optB86b-vdW predicts that C1 Ge2 Si4 Sn1 (space group Pm) (remark: doubtful: it includes the strain energy of another functional's geometry) has an enthalpy of formation of 0.26 eV atom⁻¹.
SevenNet-l3i5 (machine-learned potential) predicts that In3Ga3Te5Se (space group Pm) has a polycrystalline transverse sound velocity of 1.727 km/s and a Debye characteristic temperature from elastic data of 188.5 K.
MACE-MPA-0 (machine-learned potential) gives antifluorite Na₂Te a volume of 32.4 Å^3/atom. Experimentally, Na2Te (Fm-3m) has a volume of 32.42 Å³/atom (diffraction).
MACE-MPA-0 (machine-learned potential) gives the (11-20) surface of ZrTaCN (space group P3m1) (6.3 Å film) a specific surface energy of 2.51 J m⁻².
PBE+D3(BJ) gives a hafnium-on-zirconium substitution in zirconium molybdenum sulfide ZrMoS₄ (space group Pmmn) (on 1 of 4 sublattice sites) a density of electronic states g(E) within roughly 0.4 eV on either side of the Fermi level of 0.555 states/eV per atom.
PBE predicts that a neutral Cl vacancy (next to 2 Ca and 2 Sn) in Ca2SnPCl3 (space group P4/mmm) (28-atom cell) has a density of electronic states g(E) within roughly 0.4 eV on either side of the Fermi level of 0.124 states/eV per atom.
PBEsol gives the V₂AlC MAX phase (112̄0) surface (space group P6₃/mmc) (7.2 Å thick) a work function of 3.85 eV.
LDA gives the Co1 Ge1 Ru1 Si1 (100) surface (space group P2₁) (9.2 Å thick) (remark: doubtful: it includes the strain energy of another functional's geometry) a specific surface energy of 2.29 J m⁻².
PBE gives the (100) surface of TaW (space group P2/m) (9.4 Å film) an average nearest-neighbor distance of 2.659 Å, a film thickness (nucleus to nucleus) of 8.110 Å and a shortest interatomic distance d_min of 2.513 Å.
PET-OMat-S+D3(BJ) (machine-learned potential) predicts that Ge1 S8 Sn3 (space group I4̄2m) has a modulus of rigidity (Hill average) of 15.67 GPa, a Young's modulus E in the Hill approximation of 40.25 GPa, a max. Γ phonon freq. (computed cell) of 405.7 1/cm, an energy relative to the composition-weighted average of GeS₂ and SnS₂ in their P42/nmc forms of 4.480 meV atom⁻¹ and a polycrystalline Poisson's ratio ν (Hill average) of 0.285.
PBE+D3(BJ) gives a 2D sheet of CdI2-type HfS₂ (1-layer) an ionization potential of 6.33 eV.
PBE0@PBE gives a bismuth-on-zirconium substitution in hafnium zirconium oxide HfZrO₄ (space group P4̄m2) (on 1 of 4 sublattice sites) a computed max. energy gap near EF of 4.188 eV, a computed E_LUMO − E_HOMO of 1.561 eV, a total magnetization of the cell of 1 Bohr magnetons and a largest atomic spin magnetic moment of 0.166 Bohr magnetons.
LDA gives a 2D sheet of tin platinum sulfide SnPt₃S₈ (space group P3̄m1) (thickness of 2 layers) an ionization potential of 5.79 eV.
LDA gives a nitrogen-on-carbon substitution in Zr₂CS MAX phase (space group P6₃/mmc) (on 1 of 8 sublattice sites) (remark: doubtful: it includes the strain energy of another functional's geometry) a substitution energy E_sub of -2.08 eV.
SCAN predicts that the (100) surface of SnSi2 (space group C2/m) (12.3 Å film, hydrogen-capped) has an ionization potential of 4.62 eV.
PBEsol predicts that the (101̄0) facet of aluminum nitride AlN (8.1 Å thick) has an ionization potential of 5.69 eV. Measurements on AlN (P63mc) find an ionisation energy of 9.5 eV (air-exposed epitaxial film, unchanged after sputter and anneal, synchrotron ARUPS).
r²SCAN+rVV10 predicts that a sheet of Mo2TeS3 (space group Cm) (1 layer) (remark: doubtful) has an ionization potential of 5.22 eV.
PBE gives the (010) facet of strontium chloride SrCl₂ (space group Pnnm) (10.0 Å thick) (remark: doubtful: it includes the strain energy of another functional's geometry) a specific surface energy of 0.23 J m⁻².
PBE gives Al2CO (space group R3m) a volume of 11.6 Å^3/atom.
PBE predicts that C5 Si4 Ta1 (space group P3m1) has a unit-cell edge length a of 3.152 Å and a c of 13.14 Å.
r2SCAN gives a molybdenum-on-tantalum substitution in C15 TaV₂ (space group Fd3̄m) (on 1 of 8 sublattice sites) (remark: doubtful) a density of electronic states g(E) within roughly 0.4 eV on either side of the Fermi level of 0.881 states/eV per atom.
SevenNet-0 (machine-learned potential) predicts that the intermetallic Au₃CuIn₂ (110) surface (space group P4mm) (5.0 Å thick) has a specific surface energy of 0.34 J m⁻².
optB88-vdW gives Cd1 Hg3 S1 Te3 (space group Pmm2) a volume of 32.7 Å^3/atom.
LDA predicts that a neutral magnesium-on-tin antisite defect in C15b Laves phase MgCu₄Sn (24-atom cell, chemical potentials of the pure elements) (remark: doubtful: it includes the strain energy of another functional's geometry) has a ΔEf of 0.23 eV.
PBE gives Ge2 Hf1 O8 Zr1 (space group Pm) (remark: doubtful: it includes the strain energy of another functional's geometry) an enthalpy of formation of -2.40 eV atom⁻¹.
PBEsol predicts that the (010) surface of TiNiAl4 (space group Amm2) (5.9 Å film) has a work function of 4.29 eV.
PET-MAD-S 1.6 (machine-learned potential) predicts that the (11-20) surface of ZnSnCTe (space group R3m) (7.6 Å film) has a specific surface energy of 0.62 J m⁻².
PBEsol gives a neutral B interstitial in Co3NiSi8 (space group Cmmm) (24-atom cell) a density of electronic states g(E) within roughly 0.4 eV on either side of the Fermi level of 0.205 states/eV per atom.
PBEsol gives the Br3 Cl3 Cs2 Ti1 (112̄0) surface (space group R3m) (7.4 Å thick) an average nearest-neighbor distance of 2.649 Å, a film thickness (nucleus to nucleus) of 7.096 Å and a shortest interatomic distance d_min of 2.279 Å.
HSE06@PBE predicts that the scheelite-type ZrSiO₄ (001) surface (7.8 Å thick) has a computed energy gap of 6.25 eV. Experiment gives bulk ZrSiO4 (body-centred tetragonal, I41/amd) a band gap of 6.5 eV (approximate experimental value).
PBEsol predicts that the C54 TiSi₂ (010) surface (space group Fddd) (8.2 Å thick) has a specific surface energy of 2.17 J m⁻².
PBEsol gives HfZr2TiS6O2 (space group C2) a crystallographic density Dx of 4.121 g/cm³, an average nearest-neighbor distance of 2.201 Å, a unit-cell edge length a of 6.945 Å, a unit-cell edge length b of 10.60 Å, a c of 6.932 Å and a conventional-cell β of 90.16 °.